DFT-PBE run on beta-yttrium sulfofluoride finished: atomic volume = 20 Å³/atom [measured: volume = 19.75 Å³/atom (diffraction)]
DD-r2SCANH with spin-orbit coupling run on La2TiS5 [No. 32] finished: smallest vertical gap relative to the band gap Eg, both from DD-r2SCANH = 0.00 eV